First-principles data

* Zr2TiVS8 (P-3m1): DFT-LDA magnetization M 0.1 μB/atom
* tetragonal intermetallic EuMgBi2 (I4/mmm): rev-vdW-DF2+U magnetization M 1.7 μB/atom
* Fe2AgS4 (Fd-3m): TM (remark: not the ground state) magnetization M 0.4 μB/atom
* tetragonal intermetallic Sc5Co4Sn (P4/mmm): r2SCAN meta-GGA (remark: doubtful: it relaxed to a cell whose proportions differ from the given one's by over 8%) magnetization M 0.2 μB/atom
* Pt2Pd3Ni3 (Pmmm): HISS (remark: doubtful: the cell isn't fully relaxed) magnetization M 0.6 μB/atom
* UCuP2 (I4/mmm), +4.5% biaxial strain in the (001) plane, other dimensions held: HSE12s magnetization M 0.5 μB/atom; vs lab value: unstrained UCuP2 (I4/mmm): saturation moment per atom = 0.245 μB (single crystal, magnetisation)
* Cr2Pd3Pt5 (Pm), spins alternating (001) planes: HSE12s magnetization M 0.2 μB/atom
* MgMnCu4Zn2 (P4/mmm): r2SCAN meta-GGA magnetization M 0.0 μB/atom
* trigonal iron nickel selenide (FeNiSe) (P-3m1), cell parameters taken from FeNiTe: SOGGA magnetization M 1.0 μB/atom
* rhombohedral iron iridium silicide (Fe3IrSi4) (R3): DFT-LDA magnetization M 0.1 μB/atom
* fct CoPt: r2SCAN meta-GGA magnetization M 1.2 μB/atom; vs lab value: net moment = 1.2 μB/atom
* Na2MnSnO4 (P2/m), spins ferromagnetic: r2SCAN meta-GGA magnetization M 0.6 μB/atom